crystal; space group; experiment; functional; formation energy [eV per atom]
Rb4Ge(P2Se6)2; Pca2_1, #29; -; PBE+D3; -0.54
spinel ZnCo2O4; -; -; optB86b-vdW; -1.38
L12 ThRh3; -; formation enthalpy -241 kJ/mol, or -0.625 eV/atom (high-temperature direct synthesis calorimetry); B3LYP; -0.96
BiTeCl; P6_3mc, #186; formation enthalpy -165 kJ/mol, or -0.571 eV per atom (give or take 0.023, at 298 K, from vapour pressures); BEEF-vdW; -0.68
Cu2SnS3; Cc; formation enthalpy -263.8 kJ/mol (powder, measured enthalpy of 2CuS + SnS reaction); HSE06+D3; -0.43
olivine-type Mg2GeSe4; -; -; rVV10; -0.82
stibnite Sb2S3; -; formation enthalpy -36 kcal/mol (298 K); PET-OMat (a learned potential that was trained on PBE), at its own relaxed structure and not DFT's; -0.25
beta-SrCN2; -; SrCN2 (phase not stated): formation enthalpy -72.5 kcal/mol (298 K); rev-vdW-DF2; -0.94